{"compound": "Ge2V2Te5", "space_group": "P-3m1", "system": "P-3m1 order with 29% unlike pairs", "method": "PBEsol", "magnetization M [μB per atom]": 0.46}
{"compound": "SnCo4Mn2Sb", "space_group": "#166", "method": "r2SCAN", "magnetization M [μB per atom]": 1.37, "expt.": "Co2MnSn0.5Sb0.5 (alloy, Fm-3m): saturation moment per atom = 1.315 μB (5 K, SQUID)"}
{"compound": "Co4TiGeO8", "space_group": "Cm", "method": "r2SCAN", "magnetization M [μB per atom]": 0.86}
{"compound": "PtVS4", "space_group": "#164", "system": "lattice parameters set to SnPtS4 values", "method": "rev-vdW-DF2", "magnetization M [μB per atom]": 0.18}
{"compound": "ReNbS4", "space_group": "#187", "method": "r2SCAN+rVV10", "magnetization M [μB per atom]": 0.08}
{"compound": "VMgCsF6", "space_group": "#74", "method": "PBE+U", "magnetization M [μB per atom]": 0.22}
{"compound": "WCoS2Br2", "system": "nanosheet", "method": "PBE", "remark": "doubtful", "magnetization M [μB per atom]": 0.17}
{"compound": "cobalt(II) orthosilicate", "space_group": "#121", "method": "PBE", "magnetization M [μB per atom]": 0.86}
{"compound": "TiZrNbHfO8", "space_group": "#82", "system": "(001) in-plane biaxial strain of +1.2%", "method": "PBE", "magnetization M [μB per atom]": 0.04}
{"compound": "CoTa2O6", "space_group": "P42/mnm", "method": "RPBE", "magnetization M [μB per atom]": 0.33}
{"compound": "ordered FeGe0.5Si0.5", "space_group": "#4", "system": "at 1.5 GPa", "method": "PBE", "magnetization M [μB per atom]": 0.50, "expt.": "FeGe0.5Si0.5 (alloy, P213) at ambient pressure: saturation moment per atom = 0.1 μB (polycrystal, spontaneous moment)"}
{"compound": "VMgPI", "space_group": "#123", "method": "PBE", "magnetization M [μB per atom]": 0.00}